| compound | symmetry | functional | result | expt. |
|---|---|---|---|---|
| TiGe2O6 | C2/c | r2SCAN meta-GGA | ΔE(VB1–VB2) 0.07 eV | - |
| K3Ag2MgF9 | P4/mmm | r2SCAN meta-GGA | atomic volume 15.1 Å³/atom | - |
| GeSe | I4/m | HSE06 hybrid DFT | calculated VBM–CBM gap 1.29 eV | GeSe (Pnma): band gap = 1.0 eV (single crystal, optical absorption) |
| 2H-MoSe2 | P63/mmc | r2SCAN+rVV10 | hole eff. mass (ab plane) 0.94 mₑ; hole mass parallel to the c-axis 1.0 mₑ | MoSe2 (P63/mmc): hole mass = 0.6 m_e (monolayer, 80 K, micro-ARPES) |
| Ti3Mo2Al | P4/mmm | r2SCAN meta-GGA | d_NN(Ti–Mo) 2.66 Å; d_NN(Ti–Al) 2.82 Å | - |
| SrYb(CN2)Cl2 | Cm | r2SCAN shifted to the HSE06 gap | n at 589 nm along the indicatrix axis 25° from the crystallographic c axis 1.81; refractive index at 589 nm for light polarized along b 1.82; n(589 nm) at 17° from the a axis 2.06 | - |
| ZnIr2Se4 | Fd-3m | r2SCAN shifted to the HSE06 gap | long-wavelength index of refraction 3.30; high-frequency dielectric constant ε_∞ 10.9; index of refraction at 589 nm 4.19; photon energy at which the direct absorption coefficient reaches 1 μm⁻¹ 1.81 eV; calculated absorption onset energy minus bandgap 0.18 eV; photon energy at which the direct absorption coefficient reaches 10 μm⁻¹ 2.15 eV | - |
| MgIrPd2B | P4/mmm | r2SCAN meta-GGA | ρλ along the worst axis 94.0 ×10⁻¹⁶ Ω m² | - |